[PBEsol] PdNiCa2O6 (R-3, #148), R-3-type order, 100% pairs of dissimilar atoms (remark: doubtful): effective mass of electrons = 3.79 m_0
[r2SCAN] HfSc2MgO6 (P-6m2, #187): effective mass of electrons = 0.65 m_0
[r2SCAN] Ga6InN7 (R3m, #160), -1.5% [1-100] uniaxial strain: effective mass of electrons = 0.15 m_0
[r2SCAN] CaPbSeS (P4mm): effective mass of electrons = 0.16 m_0
[MS-B86bl] cubic CdRbF3: effective mass of electrons = 0.45 m_0
[r2SCAN+D3(BJ)] C5H4P2O3Te2 (P-1): effective mass of electrons = 3.42 m_0
[r2SCAN] CsNbCl6 (F-43m) (remark: doubtful): effective mass of electrons = 2.23 m_0
[TASK] GeBi2Te4 (R-3m), -3.6% uniaxial strain along [11-20], other dimensions held (remark: doubtful): effective mass of electrons = 0.17 m_0
[PBEsol] zircon-type VGdO4: effective mass of electrons = 1.03 m_0
[LAK] Au4TeSeS6 (P1): effective mass of electrons = 0.96 m_0
[SCAN] ZnSnMg2O4 (P2/m, #10), pressurized to 8 GPa: effective mass of electrons = 0.43 m_0
[PBEsol+U] BaPdO3 (P63/mmc): effective mass of electrons = 0.98 m_0
[r2SCAN+D3(BJ)] HfSn2PtS8 (P2/m) (remark: doubtful): effective mass of electrons = 0.86 m_0
[r2SCAN] ordered Al1.5Ga0.5Se3 (Cm, #8), (001) plane strained biaxially by +1.5%: effective mass of electrons = 0.44 m_0
[LDA] ordered Ba0.5Sr0.5Cl2 (P4/mmm, #123), (110) plane strained biaxially by +0.8%: effective mass of electrons = 0.39 m_0
[LDA] SnGeSe2 (Pm), +1.5% uniaxial strain along [010]: effective mass of electrons = 0.28 m_0
[HSE06] Cs2H2Te (C2/c, #15), (010) plane strained biaxially by +1%: effective mass of electrons = 0.59 m_0
[r2SCAN] AgAlO2 (P63/mmc), +6.75% shear strain between [0001] and [11-20]: effective mass of electrons = 0.51 m_0
[TASK] Ca2OF2 (P-3m1, #164): effective mass of electrons = 1.10 m_0
[r2SCAN+D4] C6N6O3 (P2_1, #4), pressurized to 2 GPa: effective mass of electrons = 2.21 m_0
[HSE06] Ca4SbBr5 (C2/m, #12), +3% strain along the [010] axis, no transverse cell relaxation: effective mass of electrons = 0.50 m_0
[rVV10] C16H11ClO (P1, #1), +2.25% [010] uniaxial strain (remark: doubtful): effective mass of electrons = 6.77 m_0
[r2SCAN] Y2GaAlN4 (C2/m) (remark: doubtful): effective mass of electrons = 0.39 m_0
[LDA] MgPb2Se3 (Immm, #71), (001) plane strained biaxially by +2% (remark: doubtful): effective mass of electrons = 0.18 m_0
[vdW-DF-cx] C5H4Br2OS2 (C2/c, #15): effective mass of electrons = 2.24 m_0
[TASK] ZrHf2GeO8 (C2/m, #12): effective mass of electrons = 0.68 m_0
[HISS] C14H16N2S6 (P-1, #2), pressurized to 4 GPa: effective mass of electrons = 1.28 m_0
[PBEsol] AlGaIn2N4 (Imm2, #44), (001) plane strained biaxially by +1%: effective mass of electrons = 0.12 m_0
[TASK] HgPb3S3Se (R3m, #160): effective mass of electrons = 0.28 m_0
[r2SCAN+rVV10] C6Br4O6Ru2 (C2/m, #12) (remark: doubtful): effective mass of electrons = 3.12 m_0
[LDA] SbN9 (R-3, #148): effective mass of electrons = 1.64 m_0
[AM05] wurtzite ZnS: effective mass of electrons = 0.18 m_0 [measured: electron mass = 0.28 m_e (experimental value quoted from Madelung's 1992 compilation)]